## Pt12HfIn7 (P-6m2), close pair
r²SCAN-L results
density of states within about 0.4 eV of the Fermi level: 0.264 states/eV per atom

## Pt12Ni3Cu (P4/mmm), Ag substituting for Pt (site 3 of 5), 8.33% Ag
hybrid DFT (HSE06) results
remark: doubtful: the cell isn't fully relaxed
density of states within about 0.4 eV of the Fermi level: 0.543 states/eV per atom
spin polarisation near the Fermi level: -9.43 %
net spin moment of the cell: 6.851 μB
largest spin moment on one atom: 1.446 μB

## Ga2TeSe (P3m1, trigonal), two-dimensional structure, 3L
rev-vdW-DF2 results
remark: doubtful
electron affinity: 4.19 eV

## orthorhombic AgCNS, titanium dopant on a silver site, 1/8 substitution
DFT (PBEsol) results
remark: doubtful
net spin moment of the cell: 2.981 μB

## LiVO2 (I4_1/amd, tetragonal), neutral oxygen vacancy, relative to the pure elements, supercell of 32 atoms
DFT (PBEsol) results
remark: doubtful
formation energy: 5.37 eV

## Ba4PbAt4, (001)-cut slab, ~11 Å thick, indexed on the ordered crystal's axes, outermost At replaced by Cl
DFT (PBEsol) results
mean distance to the nearest neighbour: 3.220 Å
height between the outermost atoms: 7.417 Å
distance from a replaced site to the nearest atom of the rest of the film: 3.039 Å

## PbO2 (Pnma), Re substituting for Pb, 1 in 8
WC results
remark: doubtful: it includes the strain energy of another functional's geometry
substitution energy: -4.62 eV

## ScPt5Pd2 (C2/m, monoclinic), nickel dopant on a platinum site (next to 8 Pt and 4 Sc), 1/20 substitution
DFT (r2SCAN) results
substitution energy: 0.41 eV

## YScO3 (R-3, rhombohedral), neutral scandium vacancy, calculated in a cell of 40 atoms
r²SCAN+rVV10 results
net spin moment of the cell: 3 μB
largest spin moment on one atom: 0.579 μB

## Ti3Nb3Si4 (Amm2, orthorhombic), manganese dopant on a titanium site (6-fold site), 1/9 substitution
HSEsol results
density of states within about 0.4 eV of the Fermi level: 0.288 states/eV per atom
spin polarisation near the Fermi level: 11.46 %
net spin moment of the cell: 2.817 μB
largest spin moment on one atom: 3.558 μB

## L10 NiPt (P4/mmm, tetragonal), sodium dopant on a nickel site, 1/16 substitution
DFT (PBEsol) results
substitution energy: 1.09 eV

## Sn4AsTe2S (P2/m, monoclinic), neutral tin self-interstitial, relative to the pure elements, supercell of 32 atoms
DFT (r2SCAN) results
formation energy: 1.46 eV

## Cu5Sn (F-43m, cubic), zinc dopant on a tin site, 1/4 substitution
hybrid DFT (HSE06) results
substitution energy: 0.29 eV

## AgInHfS3 (Cmcm, orthorhombic)
DFT (PBEsol) results
mean electron effective mass: 0.37 m_e

## CsCl-type LuCd (Pm-3m)
DFT (r2SCAN) results
lattice constant a: 3.644 Å
density: 9.862 g/cm³
mean distance to the nearest neighbour: 3.156 Å
shortest distance between two atoms: 3.156 Å
expt.: a = 3.64 Å (CsCl type, 298 K)

## LaIrSbO (P4/nmm, tetragonal)
DFT (PBEsol) results
volume: 19.4 Å³/atom

## Rb2HOBr (P2_1/m, monoclinic), (010) face, d_slab = 11.0 Å
HLE17 results
theoretical smallest direct gap: 4.164 eV

## Mo
DFT (PBEsol) results
Poisson's ratio (Hill average): 0.308
longitudinal speed of sound in a polycrystal: 6.540 km/s
transverse speed of sound in a polycrystal: 3.447 km/s
elastic Debye temperature: 461.9 K
expt.: Poisson's ratio 0.32 (bcc, 298 K), longitudinal speed of sound 6.25 km/s (polycrystal, 295 K), transverse speed of sound 3.35 km/s (polycrystal, 295 K), Debye temperature 450 K (compiled low-temperature limit)

## MgLaPt (P31m, trigonal), neutral carbon at an interstitial site, calculated in a cell of 27 atoms
rev-vdW-DF2 results
density of states within about 0.4 eV of the Fermi level: 0.634 states/eV per atom

## L12 TaRh3 (Pm-3m), (111) surface, 11.1 Å film
optPBE-vdW results
remark: doubtful: it includes the strain energy of another functional's geometry
surface energy: 2.51 J/m2

## Ti3Mo2Zn, (101) film, about 9 Å thick ({310} on the underlying cubic axes), with Nb for the outermost Ti
DFT (r2SCAN) results
theoretical band gap: 0.00 eV

## BaIr2 (P4_332, cubic), copper dopant on an iridium site, 1/16 substitution
vdW-DF3-opt1 results
remark: doubtful: it includes the strain energy of another functional's geometry
substitution energy: 1.06 eV

## YAgSTe (C2/m, monoclinic)
DFT (PBEsol) results
volume: 24.7 Å³/atom

## Mg4RhAu2Ag (R-3m, rhombohedral), calcium dopant on a magnesium site (next to 3 Ag, 4 Au, 6 Mg and 1 Rh), 1/16 substitution
hybrid DFT (HSE06) results
density of states within about 0.4 eV of the Fermi level: 0.289 states/eV per atom